compound  symmetry  experimental value  theory  remark  volume [Å³/atom]
CuScS2  P3m1  volume = 18.40 Å³/atom (diffraction)  SevenNet-0+D3(BJ) (machine-learned potential)  -  17.6
Ni2CoFe  Pmmm  -  PET-OMat-S (machine-learned potential)  -  11.0
Al2KRbF8  Cmmm  -  PET-MAD-S 1.6 (machine-learned potential)  -  13.4
C  Fd-3m  volume = 5.67 Å³/atom (diffraction)  GGA-PBEsol  -  5.6
D022 tantalum trialuminide  -  volume = 15.75 Å³/atom (293 K, diffraction)  GGA-PBE  -  15.9
AlGa2Sb3  P3m1  -  DFT-LDA  -  28.1
Ag3CuBr4  P-43m  -  GFN1-xTB (tight binding)  -  29.6
Ag2GaSn  P-6m2  -  GGA-PBE  -  20.5
Cd4ZnS4Se  Cm  -  PET-MAD-S 1.6 (machine-learned potential)  -  24.7
K2PdF6 (potassium hexafluoropalladate(IV))  Fm-3m  K2PdF6 (P-3m1): volume = 14.68 Å³/atom (diffraction)  GGA-PBEsol  -  15.6
TiZr2HfN2  Amm2  -  GGA-PBEsol  -  14.6
WMoS2Se2  Cm  -  PET-OMAD-S+D3(BJ) (machine-learned potential)  -  17.6
Au (gold)  I4/mmm  Au (Fm-3m): volume = 16.96 Å³/atom (diffraction)  MACE-MPA-0 (machine-learned potential)  -  18.2
RuTaO4  Cmmm  -  GGA-PBE  -  11.5
Ag2Se (silver(I) selenide)  Cmcm  Ag2Se (P212121): volume = 19.80 Å³/atom (diffraction)  GGA-PBEsol  -  21.7
MoHfP2  Imm2  -  GGA-PBE  -  16.1
SiSn  Ama2  -  PET-OMat-S (machine-learned potential)  -  27.9
NaTl-type LiCd  Fd-3m  -  GGA-PBEsol  -  17.9
Pb2Sn2SeS3  I4/mmm  -  PET-OMAD-S (machine-learned potential)  -  25.4
TiZrSr2O6  I4/m  -  rigid-ion Morse (force field)  -  13.1
SnSiO4  Cmmm  -  GGA-PBEsol  -  9.9
h-tungstic oxide  P6/mmm  volume = 14.99 Å³/atom (diffraction)  PET-MAD-S 1.6 (machine-learned potential)  -  14.9
Co3Fe  P-6m2  -  EAM (force field)  -  11.2
Al2Cd  Immm  -  MACE-MPA-0 (machine-learned potential)  doubtful: it relaxed to a cell whose proportions differ from the given one's by over 8%  19.2
beta-niobium subnitride  -  -  GGA-PBE  -  13.5
AsSbSTe2  C2/m  -  DFT-LDA  -  26.3
BaSnPCl  R3m  -  rev-vdW-DF2  -  31.5
Ni2MnPt2CoFe2  C2/m  -  GGA-PBE  -  12.8
FeNiB2  Amm2  -  CHGNet 0.3.0 (machine-learned potential)  -  8.0
In4PAs3  Pmm2  -  GGA-PBEsol  -  27.5
Fe2Co3PtNi2  R3m  -  EAM (force field)  -  11.6
NbTa3Si4C8  I-4m2  -  GGA-PBEsol  -  12.2